formula, symmetry, case, theory, remark, calculated smallest valence-to-conduction band gap at the same k-point [eV], expt.
(001) YNbO4 surface, No. 13, 13.1 Å film, HSE, -, 5.108, bulk YNbO4 (C2/c): optical gap 4.1 eV (absorbance spectrum)
WMoSe3Te, No. 26, "isolated sheet, 1 layer", HSE06@PBE, -, 1.964, -
CsI, -, "(001)-cut slab, about 12 Å thick, with K for the outermost Cs", PBE+D3, -, 3.594, -
ZrMo2O8, P-3m1, -, vdW-DF-cx, -, 3.207, -
Ge4Si, C2/m, -, HSE06@PBE, -, 1.238, "Si0.2Ge0.8 (hexagonal (lonsdaleite, 2H) random alloy, P63/mmc): band gap 0.57 eV (nanostructure, 4 K, photoluminescence)"
Sc2GaN3, No. 36, -, HSE, -, 2.145, -
(100) Pb2SnSe2Te surface, No. 44, 8.7 Å film, HSE, -, 1.091, -
(110) β-ThCl4 surface, -, 14.9 Å film, r²SCAN, -, 4.095, -
(11-20) Sn2SeTe surface, No. 166, 8.7 Å film, HSE06@PBE, -, 1.142, -
Ga3PAs2, Imm2, "(010) surface, 6.0 Å film", LDA, -, 0.860, -
(11-20) NaAlSSe surface, No. 160, 12.6 Å film, PBE0@PBE, -, 3.711, -
InGa5Te6, Cm, "sheet, 1 layer", rev-vdW-DF2, -, 1.300, -
As2SSe2, Cm, "sheet, 1 layer", HSE06@PBE, -, 1.664, -
Janus SnSSe, -, "isolated sheet, 4 layers", HSE06@PBE, -, 1.489, -
WSSe, No. 160, "isolated sheet, 2 layers", LDA (VWN), -, 1.270, "WSSe (alloy, P63/mmc): optical gap 1.77 eV (1 layer, micro-photoluminescence peak)"
(11-20) Li2ClI surface, No. 166, 10.0 Å film, GGA-PBE, -, 3.599, -
(010) TiPtSi surface, No. 62, 3.8 Å film, HSEsol, -, 0.213, -
orthorhombic tridymite (SiO2), No. 20, "(110) face, 13.2 Å film", HSE, -, 3.212, "bulk SiO2 (P42/mnm): optical gap 8.75 eV (single crystal, 290 K, optical absorption threshold)"
NaGaTe2, I4/mcm, -, HSE06@PBE, -, 0.844, -
Si3N4, -, "(0001)-cut slab, about 7 Å thick", HSE06@PBE, -, 3.323, -
(11-20) SrCaO2 surface, No. 187, 5.1 Å film, HSE06+D3(BJ), -, 1.772, -
MoSeS, No. 164, -, HSE06@PBE, -, 2.201, -
LaYO3, No. 156, -, GGA-PBEsol, -, 4.340, -
(110) CsLiCrO4 surface, No. 216, 11.6 Å film, PBE0, doubtful, 4.562, -
(11-20) Li2SnN2 surface, No. 164, 8.1 Å film, HSE, -, 1.721, -
(11-20) In3GaAlP5 surface, No. 160, 4.0 Å film, HSE03, -, 2.655, -
(010) orthorhombic CaCl2 surface, No. 58, 13.0 Å film, HSE06@PBE, -, 6.784, "bulk CaCl2 (Pnnm): band gap 10.5 eV (single crystal, XPS and quantum yield)"
MgZnSe2, No. 156, -, HSE06+D4, -, 2.623, -
CsRbO2, No. 44, -, TPSS, -, 2.259, -
(10-10) wurtzite GaAs surface, No. 186, 3.5 Å film, HSE06@PBE, -, 2.589, "bulk GaAs (zincblende, F-43m): band gap 1.42 eV (297 K, earlier measurement quoted from literature)"
(11-20) PbSb2O6-type CaSb2O6 surface, -, 7.9 Å film, GGA-PBEsol, -, 1.684, -
HfZrS4, No. 11, -, HSE, -, 1.745, -